Calculated properties

We ran PET-OMat-S (machine-learned potential) on BaCaCuGa (No. 160) and found that its formation energy is -0.23 eV per atom.
We ran PET-MAD-S 1.6 (machine-learned potential) on TlCdRhI6 (No. 149) and found that its volume is 39.8 Å³ per atom.
When YScInN3 (P2/m) is calculated with DFT-HSE06, the computed band gap is 2.13 eV.
When MgYNiCu (F-43m) (on the lattice of MgScNiCu) is calculated with DFT-r2SCAN, the magnetic moment is 0.00 μB per atom.
We ran DFT-r2SCAN on MgY2SnO6 (No. 148) and found that its electron effective mass is 0.45 electron masses.
When In5Sb3Te3 (Pmm2) is calculated with DFT (LDA), the lowest optical phonon at the zone centre (negative if imaginary) is 24.23 cm⁻¹.
We ran WC on Zr2TiSn (P4/mmm) and found that its density of states within about 0.4 eV of the Fermi level is 1.334 states/eV per atom.
We ran DFT-r2SCAN on Si2GeSn (R3m) (+1.6% biaxial strain in the (0001) plane) and found that its strain normal to the (0001) plane is -0.625 %.
We ran DFT-r2SCAN on TiNb3V2Bi2 (No. 107) and found that its density is 9.550 g/cm³, its mean distance to the nearest neighbour is 2.792 Å, its lattice constant a is 4.960 Å, its lattice constant c is 11.96 Å, its mean distance from Ti to its 14 nearest neighbours is 3.084 Å and its mean distance from Nb to its 14 nearest neighbours is 3.087 Å.
When InS (indium monosulfide) (No. 58) is calculated with DFT-r2SCAN (remark: without LO-TO splitting), the highest zone-center phonon is 338 cm⁻¹. Experiment gives it a highest zone-centre phonon of 317.6 cm⁻¹ (single crystal, 300 K, Raman scattering).
We ran MACE-MPA-0 (machine-learned potential) on KLaSn2O6 (No. 44) (remark: without LO-TO splitting) and found that its highest zone-center phonon is 696 cm⁻¹.
When wurtzite ZnS (P63mc) (+6.75% shear strain between [1-100] and [0001]) is calculated with DFT-HSE06, the computed band gap is 3.21 eV. As measured, unstrained ZnS (2H, P63mc) has a band gap of 3.89 eV.